Calculated properties

Q: What does MACE-MPA-0 (machine-learned potential) give for Sn2BiTaO6 in Amm2?
A: The lowest optical phonon at the zone centre (negative if imaginary) is 47.61 cm⁻¹.

Task: estimate the PBE+D3(BJ) result for spinel Si3N4.
Answer: energy relative to the P63/m structure 80.59 meV/atom

Q: What does DFT (r2SCAN) give for KLaHf2O6 in Amm2?
A: The mean electron effective mass is 0.66 electron masses.

Task: estimate the MACE-MPA-0 (machine-learned potential) result for ordered TaMoGe1.5Si2.5 in Amm2.
Answer: lowest optical phonon at the zone centre (negative if imaginary) 92.42 cm⁻¹

Q: What does GW (G₀W₀@PBEsol) give for AlB3N3P in Pmm2 (at 1.5 gigapascals)?
A: The theoretical band gap is 2.16 eV.

Q: What does DFT (PBE) give for NbIr3 in Pm-3m (on the lattice of ZrIr3)?
A: The density of states within about 0.2 eV of the Fermi level is 0.424 states/eV per atom, the mean Fermi velocity is 5.651 10⁵ m/s, the shear modulus (Hill average) is 178.7 GPa, the Young's modulus (Hill average) is 434.7 GPa, the elastic constant C11 is 442.2 GPa and the elastic constant C12 is 162.5 GPa.

Q: What does DFT (r2SCAN) give for Ni?
A: The volume is 10.5 Å³ per atom.
Experiment gives Ni (Fm-3m) a volume of 10.94 Å³/atom (293 K, diffraction).

Task: estimate the HSE06@PBE result for an atomically thin sheet of GeSe.
Answer: theoretical band gap 1.25 eV

Task: estimate the DFT (PBE) result for GaBP2 in R3m.
Answer: mean electron effective mass 0.32 electron masses

Task: estimate the PET-OMat-S (machine-learned potential) result for IrNi3Ge2Si2 in Pm.
Answer: lowest optical phonon at the zone centre (negative if imaginary) 101.5 cm⁻¹

Q: What does DFT (PBE) give for V6Fe16Si7 in Fm-3m?
A: The largest spin moment on one atom is 1.390 μB.

Task: estimate the hybrid DFT (HSE06) result for zinc-blende BP.
Answer: theoretical smallest direct gap 4.347 eV
In experiments on BP (F-43m), the smallest direct gap is 4.25 eV (film, photo- and electroreflectance).

Task: estimate the DFT-LDA result for TaNbS5 in P2/m.
Answer: density of states within about 0.4 eV of the Fermi level 0.540 states/eV per atom

Q: What does SevenNet-0 (machine-learned potential) give for ordered In0.75Ga0.25P in P-43m (at the lattice parameters of In3GaAs4)?
A: The bulk modulus is 33 GPa.

Task: estimate the RPBE result for SbNiO3 in P4mm.
Answer: density of states within about 0.2 eV of the Fermi level 0.394 states/eV per atom

Task: estimate the DFT (PBEsol) result for ordered W0.75Mo0.25O3 in I4mm (at 6 gigapascals).
Answer: lattice constant a 7.467 Å, lattice constant c 7.744 Å, density 6.457 g/cm³, mean distance to the nearest neighbour 1.819 Å, shortest distance from Mo to its first shell of neighbours 1.735 Å and longest distance from Mo to its first shell of neighbours 1.878 Å

Q: What does PET-OMAD-S (machine-learned potential) give for HP3-SiS2 ((001) plane strained biaxially by -0.8%)?
A: The energy relative to the unstrained cell is 0.135 meV/atom and the mean in-plane stress, positive in tension is -0.128 GPa.

Q: What does PET-OMat-S+D3(BJ) (machine-learned potential) give for ordered SnS0.5Se1.5 in P-3m1 ((0001) plane strained biaxially by +1%)?
A: The volume is 25.0 Å³ per atom.

Task: estimate the DFT (r2SCAN) result for ScAu2FeO4 in C2/m (remark: doubtful).
Answer: mean electron effective mass 2.92 electron masses

Q: What does DFT (PBE) give for PdAu6AgIn2 in P3m1 (at 2 gigapascals) (remark: doubtful)?
A: The density of states within about 0.2 eV of the Fermi level is 0.337 states/eV per atom.

Q: What does DFT (PBEsol) give for LiCo3O6 in C2/m ((001) plane strained biaxially by +2%)?
A: The largest spin moment on one atom is 0.547 μB, the energy relative to the unstrained cell is 9.279 meV/atom and the mean in-plane stress, positive in tension is 7.782 GPa.

Task: estimate the MACE-MPA-0 (machine-learned potential) result for TaTiB2 in R-3m.
Answer: formation energy -0.53 eV per atom

Q: What does DFT (r2SCAN) give for ordered BaZr0.5Ti0.5O3 in P4/mmm (+3% strain along the [001] axis, no transverse cell relaxation)?
A: The energy relative to the unstrained cell is 11.17 meV/atom and the uniaxial stress, positive in tension is 8.169 GPa.

Task: estimate the DFT (PBEsol) result for PdPtAsI in P3m1 (remark: doubtful: it includes the strain energy of another functional's geometry).
Answer: formation energy -0.09 eV per atom

Task: estimate the DFT (r2SCAN) result for γ-GeTe (+6.75% shear, axes [001] and [010]).
Answer: theoretical smallest direct gap 0.275 eV

Q: What does PW91 give for KMgAs in P4/nmm ((100) plane strained biaxially by +3%)?
A: The lowest optical phonon at the zone centre (negative if imaginary) is 89.12 cm⁻¹.

Task: estimate the SevenNet-0+D3(BJ) (machine-learned potential) result for SbScSe2Te in R3m (remark: doubtful: it relaxed to a cell whose proportions differ from the given one's by over 8%).
Answer: elastic constant C44 9.72 GPa and Poisson's ratio (Hill average) 0.380

Task: estimate the rSCAN result for ordered Mg0.5Zn0.5O in R-3m ((0001) plane strained biaxially by -2.4%).
Answer: theoretical band gap 3.27 eV
When Mg0.5Zn0.5O (alloy) is measured, the band gap is 4.5 eV (film).

Q: What does PET-OMat-S (machine-learned potential) give for V2FeAu in P4/mmm (at 8 gigapascals)?
A: The volume is 13.4 Å³ per atom.

Q: What does DFT (PBE) give for ordered Mg0.25Zn0.75O in P-43m (+3% strain applied along the [001] axis)?
A: The volume is 12.4 Å³ per atom.

Q: What does DFT (PBE) give for ordered In0.5Ga0.5N in P3m1 (remark: without LO-TO splitting)?
A: The highest zone-center phonon frequency is 619 cm⁻¹.

Task: estimate the DFT (r2SCAN) result for BaZnF4 in Cmc21.
Answer: mean electron effective mass 0.53 electron masses